Computed values

## Ca2TaPt3Ge4 (P-4m2), neutral Pt vacancy (8-fold site), 30-atom cell, from the pure elements
WC results
remark: doubtful: it includes the strain energy of another functional's geometry
defect formation energy: 2.86 eV

## hexagonal manganese disulphide (P63mc, No. 186)
DFT-LDA results
theoretical band gap: 0.00 eV
measured: MnS2 (Pa-3): band gap = 2.0 eV (approximate value quoted from Zhou et al.)

## orthorhombic ordered Cd0.6Hg0.4S (Imm2, No. 44)
DFT (r2SCAN) results
energy of formation: -0.55 eV/atom

## W2SeTe3 (P2/m), sheet, 1 layer
rVV10 results
hole mass (harmonic mean over directions): 0.456 m_e